Task: estimate the DFT (PBEsol) result for CaYGaSi (space group Amm2).
Answer: bulk modulus 65 GPa

Q: What does DFT (PBEsol) give for KLaSi2O6 (space group Fm-3m)?
A: The bulk modulus is 229 GPa.

Task: estimate the PET-MAD-S 1.6 (machine-learned potential) result for Zn₂Sn₂As₃Sb (space group C2, #5).
Answer: bulk modulus 55 GPa

Q: What does SevenNet-l3i5 (machine-learned potential) give for TaWTi₂Si₄ (space group Pmm2, #25)?
A: The bulk modulus is 151 GPa.

Task: estimate the HSE06 hybrid DFT result for SrMgZnGa₂ (space group I-4m2, #119).
Answer: bulk modulus 47 GPa

As measured, YZn (Pm-3m) at ambient pressure has a bulk modulus of 64.2 GPa (single crystal, from single-crystal elastic constants).
Task: estimate the PET-OMAD-S (machine-learned potential) result for B2 YZn (space group Pm-3m) (at 2 GPa).
Answer: bulk modulus 67 GPa

Task: estimate the MACE-MPA-0 (machine-learned potential) result for ordered Si₀.₁Ge₀.₉ (space group I-4m2, #119).
Answer: bulk modulus 75 GPa

Q: What does PET-MAD-S 1.6 (machine-learned potential) give for YScZnAg (space group P4mm, #99)?
A: The bulk modulus is 71 GPa.

Q: What does DFT (PBEsol) give for HfTi₂V₆Mn₃ (space group Immm, #71)?
A: The bulk modulus is 191 GPa.

Task: estimate the HSE06 hybrid DFT result for Ca₂RhPdGa (space group Imm2, #44).
Answer: bulk modulus 69 GPa

Q: What does DFT (PBEsol) give for CsRbLi2HfSe4 (space group P2)?
A: The bulk modulus is 17 GPa.

Task: estimate the DFT (PBEsol) result for Sc₂SSeH₂ (space group P-3m1, #164).
Answer: bulk modulus 106 GPa